DFT results

WTeSe4 (space group P2/m) by DFT-LDA -> calculated electronic band gap 0.0 eV
Na2Hg2TeSe (space group C2/m) by DFT (PBEsol) -> calculated electronic band gap 0.9 eV
Ca4Ru3IrGa2Si2 (space group Fmm2) by r2SCAN+rVV10 -> calculated electronic band gap 0.0 eV
Ba2Ag5LaSe5S (space group Cm) by HSE06 hybrid DFT -> calculated electronic band gap 2.0 eV
Sn2GeS5Se (space group P3m1), constrained to the Sn2PtS5Se lattice by DFT-LDA -> calculated electronic band gap 0.3 eV
CsSr2O6I (space group R-3) by HSE06 hybrid DFT -> calculated electronic band gap 4.4 eV
LuScIn4S8 (space group C2/m), ε_biax = -1% in the (010) plane by HISS -> calculated electronic band gap 0.0 eV
MoSn2S6 (space group R-3) by vdW-DF-cx -> calculated electronic band gap 0.0 eV
Ta3W (space group Pm-3n) by HSEsol+SOC -> calculated electronic band gap 0.0 eV
Li3Te2 (space group P4mm) by r2SCAN meta-GGA -> calculated electronic band gap 0.0 eV
TaMoAs2 (space group Imm2), ε_biax = +1% in the (100) plane by r2SCAN meta-GGA -> calculated electronic band gap 0.0 eV
Cd3HgZn2Te6 (space group P3m1) by r2SCAN meta-GGA -> calculated electronic band gap 0.7 eV
SnHfO3 (space group R3m), ε_biax = -1.5% in the (0001) plane by DFT (PBEsol) -> calculated electronic band gap 2.6 eV
Pd4Ag (space group C2/m) by HSE06 hybrid DFT -> calculated electronic band gap 0.0 eV
CaBi2O4 (space group R-3m), constrained to the SrBi2O4 lattice by rVV10 -> calculated electronic band gap 2.3 eV
ReB2 (space group P63/mmc) by r2SCAN meta-GGA -> calculated electronic band gap 0.0 eV
CaCu2In (space group Fm-3m) by r2SCAN meta-GGA -> calculated electronic band gap 0.0 eV
AgAlSe2O8 (space group C2/m) by MS2 -> calculated electronic band gap 2.0 eV
PtPb2 (space group Fm-3m) by HSE06 hybrid DFT -> calculated electronic band gap 0.0 eV
LiZrPdAl (space group F-43m) by HSE06 hybrid DFT -> calculated electronic band gap 1.1 eV
ScNbSe4 (space group P2/c) by LAK (remark: doubtful: so small a gap may close between the k-points) -> calculated electronic band gap 0.0 eV
SrSnHgO2Br2 (space group Cm) by PBEsol+D3(BJ) -> calculated electronic band gap 2.1 eV
Ti2Rh4Ni2B (space group I4/mmm) by HISS -> calculated electronic band gap 0.0 eV
GaAl3N4 (space group P-4m2) by OFR2 -> calculated electronic band gap 3.3 eV; vs measured: GaAl3N4 (alloy, P63mc): band gap = 5.2 eV (film, doped, 295 K, photoluminescence)
YScB4 (space group Pmma), superlattice with 2/2 periodicity by r2SCAN meta-GGA -> calculated electronic band gap 0.0 eV
SrMg2H6 (space group P-31m), under biaxial strain of -2.25% in the (11-20) plane, other dimensions fixed by r2SCAN meta-GGA -> calculated electronic band gap 3.4 eV
TaW2Mo (space group Immm) by MS-PBEl -> calculated electronic band gap 0.0 eV
B19 NbPt, -1.6% [001] uniaxial strain by r2SCAN meta-GGA -> calculated electronic band gap 0.0 eV; vs measured: unstrained NbPt (phase not stated): band gap = 0 eV (a metal, no gap)
YScCTe (space group P-6m2), constrained to the YScCSe lattice by HISS -> calculated electronic band gap 0.0 eV
B3NP2 (space group Imm2) by HSE06 hybrid DFT -> calculated electronic band gap 1.6 eV
AgBC4N4 (space group P-43m), -2% uniaxial strain along [001] by mTASK -> calculated electronic band gap 5.1 eV
Bi2WO6 (space group Aea2), external pressure of 4 GPa by HSE06 hybrid DFT -> calculated electronic band gap 3.0 eV